PET-MAD-S 1.6 (machine-learned potential) predicts that silver(I) dicyanamide (Pnma) has a volume of 15 Å³ per atom. In the lab, it shows a volume of 14.53 Å³/atom (diffraction).
PET-MAD-S 1.6 (machine-learned potential) gives WAlO$_{4}$ (Cmmm) a volume of 10 Å³ per atom. Experimentally, WAlO4 (C2/m) has a volume of 9.78 Å³/atom (diffraction).
SevenNet-l3i5 (machine-learned potential) gives GdPd$_{2}$In$_{3}$ (P6/mmm) a volume of 22 Å³ per atom.
MACE-MPA-0 (machine-learned potential) gives Nb$_{2}$Cu$_{3}$Ir (P6$_{3}$/mmc) a volume of 14 Å³ per atom.
MS0 gives InBi (P4/nmm) a volume of 30 Å³ per atom. Measurements on it find a volume of 29.88 Å³/atom (diffraction).
HSE06+D3 predicts that C10H8N2S2 (P21/c) (at 4.5 GPa) has a volume of 9 Å³ per atom. Measurements on C10H8N2S2 (P21/c) at ambient pressure find a volume of 10.94 Å³/atom (153 K, diffraction).
HSE06 hybrid DFT predicts that MgCd$_{4}$S$_{3}$Te$_{2}$ (R3m) (+3% uniaxial strain along [0001]) has a volume of 29 Å³ per atom.
SevenNet-l3i5 (machine-learned potential) predicts that MnFe$_{2}$PdNi$_{2}$ (Pmmm) (remark: not the ground state) has a volume of 12 Å³ per atom.
MACE-MPA-0 (machine-learned potential) predicts that AgAuSrO$_{2}$ (C2/c) has a volume of 18 Å³ per atom.
r2SCAN meta-GGA predicts that V2SiN2S2 (P-6m2) has a volume of 12 Å³ per atom.
r2SCAN+D3(BJ) gives CuC2N3 (Cmcm) a volume of 13 Å³ per atom.
BEEF-vdW predicts that TaZrSe$_{2}$ (P6$_{3}$/mmc) has a volume of 22 Å³ per atom.
PET-OMat-S (machine-learned potential) predicts that NiSn$_{4}$ (P3$_{1}$21) has a volume of 24 Å³ per atom.
MACE-MPA-0 (machine-learned potential) gives Ru5Ni2Ge4 (P3m1) a volume of 14 Å³ per atom.
MACE-MPA-0 (machine-learned potential) gives GePb6C6Sn (R3m) a volume of 20 Å³ per atom.
PET-OMat-S (machine-learned potential) gives HfSnO$_{4}$ (Cmmm) a volume of 13 Å³ per atom.
r2SCAN meta-GGA predicts that RbAuC$_{2}$ (P4/mmm) has a volume of 26 Å³ per atom.
r2SCAN meta-GGA gives Ti$_{3}$VO$_{8}$ (Immm) a volume of 10 Å³ per atom.
PET-MAD-S 1.6 (machine-learned potential) gives SiSn (P3m1) (-2.25% biaxial strain in the (0001) plane) a volume of 27 Å³ per atom.
DFT (PBEsol) gives MgBeSnPbP$_{4}$ (Ama2) a volume of 23 Å³ per atom.
HSE06 hybrid DFT predicts that NaBiW$_{2}$Se$_{8}$ (C2/m) has a volume of 27 Å³ per atom.
PET-OMAD-S (machine-learned potential) predicts that Hf$_{2}$MoGa$_{2}$ (P4/mbm) has a volume of 17 Å³ per atom.
rev-vdW-DF2 predicts that Hf2ZrTiSe8 (P2) (+1.6% biaxial strain in the (100) plane) has a volume of 25 Å³ per atom.
DFT (PBEsol) gives Zr3AlC (Pm-3m) (-0.5% biaxial strain in the (001) plane) a volume of 18 Å³ per atom.